{"compound": "Cs2NaMnF6", "space_group": "Fm-3m", "method": "DFT (PBE)", "DOS within ~0.2 eV of EF [states/eV per atom]": 0.504, "spin polarization P close to the Fermi level [%]": 100, "largest atomic spin magnetic moment [Bohr magnetons]": 3.673}
{"compound": "B2 YZn", "system": "+1% biaxial strain in the (111) plane", "method": "DFT (PBEsol)", "DOS within ~0.2 eV of EF [states/eV per atom]": 1.154, "average Fermi velocity [10⁵ m/s]": 2.895, "E_strain [meV/atom]": 1.704, "average of the two in-plane principal stresses (tension taken as positive) [GPa]": 1.383}
{"compound": "TaNbW2C2N2", "space_group": "Pmm2", "system": "+1.5% biaxial strain in the (001) plane", "method": "r2SCAN meta-GGA", "DOS within ~0.2 eV of EF [states/eV per atom]": 0.085, "average of the two in-plane principal stresses (tension taken as positive) [GPa]": 12.11}
{"compound": "1T-NiTe2", "space_group": "P-3m1", "system": "-1% uniaxial strain along [0001]", "method": "DFT-LDA", "DOS within ~0.2 eV of EF [states/eV per atom]": 0.511, "average Fermi velocity [10⁵ m/s]": 6.167, "E_strain [meV/atom]": 0.672, "axial stress under uniaxial loading (tensile positive) [GPa]": -0.809}
{"compound": "TiPtSe2Te2", "space_group": "P-3m1", "system": "at 1 GPa", "method": "DFT (PBEsol)", "DOS within ~0.2 eV of EF [states/eV per atom]": 0.645, "largest atomic spin magnetic moment [Bohr magnetons]": 0.000}
{"compound": "Fe2SSe", "space_group": "P4/nmm", "system": "-3% biaxial strain in the (001) plane", "method": "PW91", "remark": "doubtful", "DOS within ~0.2 eV of EF [states/eV per atom]": 0.706}
{"compound": "MnFePd3Ni3", "space_group": "Pmmm", "system": "+1.6% uniaxial strain along [010]", "method": "DFT (PBEsol)", "DOS within ~0.2 eV of EF [states/eV per atom]": 0.683, "spin polarization P close to the Fermi level [%]": -39.02, "largest atomic spin magnetic moment [Bohr magnetons]": 3.655, "E_strain [meV/atom]": 1.673, "axial stress under uniaxial loading (tensile positive) [GPa]": 2.717}
{"compound": "SrSbP", "space_group": "P4/nmm", "method": "SCAN", "remark": "doubtful: the k-mesh, or the interpolation on it, may be too coarse", "DOS within ~0.2 eV of EF [states/eV per atom]": 0.089}
{"compound": "ZrTiPd2Si4", "space_group": "Pm", "system": "-1% biaxial strain in the (100) plane", "method": "r2SCAN meta-GGA", "DOS within ~0.2 eV of EF [states/eV per atom]": 0.274, "E_strain [meV/atom]": 1.667, "average of the two in-plane principal stresses (tension taken as positive) [GPa]": -1.661}
{"compound": "In5AsSb4", "space_group": "P4/mmm", "method": "DFT (PBE)", "remark": "doubtful", "DOS within ~0.2 eV of EF [states/eV per atom]": 0.523}
{"compound": "NbWS4", "space_group": "P-6m2", "method": "vdW-DF", "DOS within ~0.2 eV of EF [states/eV per atom]": 0.483}
{"compound": "MnRh6Co", "space_group": "P-6m2", "system": "-3.6% uniaxial strain along [1-100], other dimensions held", "method": "DFT (PBE)", "DOS within ~0.2 eV of EF [states/eV per atom]": 1.378, "spin polarization P close to the Fermi level [%]": -19.59, "largest atomic spin magnetic moment [Bohr magnetons]": 2.840, "E_strain [meV/atom]": 23.04, "axial stress under uniaxial loading (tensile positive) [GPa]": -15.72}
{"compound": "FeNi2", "space_group": "Cmmm", "method": "RPBE", "DOS within ~0.2 eV of EF [states/eV per atom]": 0.823, "spin polarization P close to the Fermi level [%]": -62.34, "largest atomic spin magnetic moment [Bohr magnetons]": 2.813}
{"compound": "β′-AgZn", "space_group": "Pm-3m", "experiment": "C11 = 101.9 GPa (ultrasonic pulse-echo data of Matsuo 1980)", "method": "DFT (PBE)", "DOS within ~0.2 eV of EF [states/eV per atom]": 0.253, "average Fermi velocity [10⁵ m/s]": 13.94, "GH [GPa]": 21.01, "Hill-averaged Young's modulus [GPa]": 58.52, "second-order elastic constant C11 [GPa]": 95.83, "second-order elastic constant C12 [GPa]": 88.79}
{"compound": "Hf2TiMoSi4", "space_group": "Pm", "system": "+2% biaxial strain in the (001) plane, other dimensions held", "method": "DFT (PBE)", "DOS within ~0.2 eV of EF [states/eV per atom]": 0.609, "E_strain [meV/atom]": 14.04, "average of the two in-plane principal stresses (tension taken as positive) [GPa]": 6.870}
{"compound": "Mo6CoIr", "space_group": "Pm-3", "system": "-0.75% biaxial strain in the (111) plane", "method": "DFT (PBE)", "DOS within ~0.2 eV of EF [states/eV per atom]": 1.224, "spin polarization P close to the Fermi level [%]": -11.35, "largest atomic spin magnetic moment [Bohr magnetons]": 1.158, "E_strain [meV/atom]": 2.020, "average of the two in-plane principal stresses (tension taken as positive) [GPa]": -2.688}
{"compound": "GaSn", "space_group": "Pm-3m", "method": "WC", "DOS within ~0.2 eV of EF [states/eV per atom]": 0.479, "average Fermi velocity [10⁵ m/s]": 13.60}
{"compound": "CoNiGe2", "space_group": "Pmc2_1", "system": "+1.5% biaxial strain in the (100) plane, other dimensions held", "method": "DFT (PBE)", "DOS within ~0.2 eV of EF [states/eV per atom]": 0.408, "E_strain [meV/atom]": 5.738, "average of the two in-plane principal stresses (tension taken as positive) [GPa]": 4.413}
{"compound": "TaSiC2", "space_group": "P-4m2", "method": "RPBE", "DOS within ~0.2 eV of EF [states/eV per atom]": 0.521, "average Fermi velocity [10⁵ m/s]": 4.031}
{"compound": "CrCoF2Cl2", "space_group": "Cmmm", "method": "rSCAN", "DOS within ~0.2 eV of EF [states/eV per atom]": 0.636, "spin polarization P close to the Fermi level [%]": 100, "largest atomic spin magnetic moment [Bohr magnetons]": 3.397}
{"compound": "Pt3Li", "space_group": "Pm-3m", "method": "DFT (PBEsol)", "DOS within ~0.2 eV of EF [states/eV per atom]": 0.552, "GH [GPa]": 98.14, "Hill-averaged Young's modulus [GPa]": 255.2, "second-order elastic constant C11 [GPa]": 303.1, "second-order elastic constant C12 [GPa]": 167.6, "second-order elastic constant C44 [GPa]": 125.8}
{"compound": "Ti3BC2", "space_group": "I4/mmm", "system": "at 16 GPa", "method": "PW91", "DOS within ~0.2 eV of EF [states/eV per atom]": 0.267}
{"compound": "PtMoSe3Te", "space_group": "P3m1", "method": "DFT (PBEsol)", "DOS within ~0.2 eV of EF [states/eV per atom]": 0.551}
{"compound": "AgY2Ge2", "space_group": "P4/mbm", "method": "DFT (PBE)", "DOS within ~0.2 eV of EF [states/eV per atom]": 0.510}